- Hf3CP2 (space group Immm): MACE-MPA-0 (machine-learned potential) lowest zone-center optical phonon frequency (negative if imaginary) 56.87 1/cm
- Cr₇Mo (space group #139): r²SCAN lowest zone-center optical phonon frequency (negative if imaginary) 175.8 1/cm
- WCd₂MgO₆ (space group #146), under 7.5 GPa: HSE computed smallest direct gap 4.210 eV
- TaNb2Se6H3 (space group Cm): r2SCAN+D3(BJ) V/N 16.8 Å³/atom
- wurtzite cadmium telluride (space group #186), under 8 GPa: r²SCAN V/N 30.6 Å³/atom [experimental value: CdTe (F-43m) at ambient pressure: volume = 34.01 Å³/atom (diffraction)]
- SnHgLi₂SeTe₃ (space group #8), +0.8% uniaxial deformation along [010]: r²SCAN (remark: without LO-TO splitting) highest-frequency Γ mode without LO–TO splitting 349 1/cm
- Zn₂NiSr (space group #160): GGA-PBEsol (remark: without LO-TO splitting) highest-frequency Γ mode without LO–TO splitting 235 1/cm
- ZrBaN₂ (space group #122): HSE formation energy -1.30 eV atom⁻¹